Simulation summary

Task: estimate the r2SCAN+rVV10 result for the wurtzite aluminum nitride(11-20) surface (space group P6_3mc, hexagonal).
Answer: surface energy γ 2.71 J/m^2

Task: estimate the evGW0 result for beta-zirconium nitride chloride.
Answer: theoretical band-gap energy 3.09 eV
As measured, it has a band gap of 3.0 eV.

Task: estimate the HSE06, with the vacuum from r2SCAN+rVV10 result for a (001)-oriented surface of tin dichloride difluoride (SnCl2F2) (space group I4/mmm, tetragonal) (against: InP).
Answer: ionization potential from the HSE06 hybrid functional 9.12 eV and electron affinity (EA) from the HSE06 hybrid functional 5.15 eV

Task: estimate the r2SCAN meta-GGA result for the CsBaAu4(10-12) surface (space group P6/mmm, hexagonal).
Answer: surface energy γ 0.41 J/m^2

Q: What does HSE06 hybrid DFT give for Rb2SnO2 (space group P21/c)?
A: The theoretical band-gap energy is 2.60 eV.

Q: What does r2SCAN+rVV10 give for BaLuScTe4 (space group Pnma, orthorhombic)?
A: The E_form is -1.71 eV per atom.

Task: estimate the r2SCAN+rVV10 result for Be3ZnPo2Te2 (space group C2, monoclinic).
Answer: E_form -0.31 eV per atom

Q: What does r2SCAN meta-GGA give for Rb2ZnSi2O6 (space group C222_1, orthorhombic)?
A: The crystallographic density Dx is 3.88 g/cm^3, the E_compound − E_competing phases is -25 meV per atom and the E_coh is 5.24 eV per atom.

Task: estimate the r2SCAN meta-GGA result for CsK2NaV2O6F2 (space group P-3m1, trigonal).
Answer: net magnetic moment μ 0.00 Bohr magnetons per atom

Q: What does HSE06 hybrid DFT give for NaBi5Re2O16 (space group P-1, triclinic)?
A: The theoretical band-gap energy is 3.18 eV.

Q: What does r2SCAN+rVV10 give for rock-salt niobium mononitride?
A: The mean atomic volume is 10.7 Å³/atom.
When it is measured, the volume is 10.50 Å³/atom (diffraction).

Q: What does PBE give for the Lu3Si5/Si interface at a doping concentration of 3 × 10²⁰ cm⁻³?
A: The electron barrier Φe is -0.00148 eV, the separation work is 2.56 J/m^2, the depth of the Fermi level EF inside the slab's energy bands is 0.0015 eV and the log10 of the p-type specific contact resistivity is -8.40 Ω cm².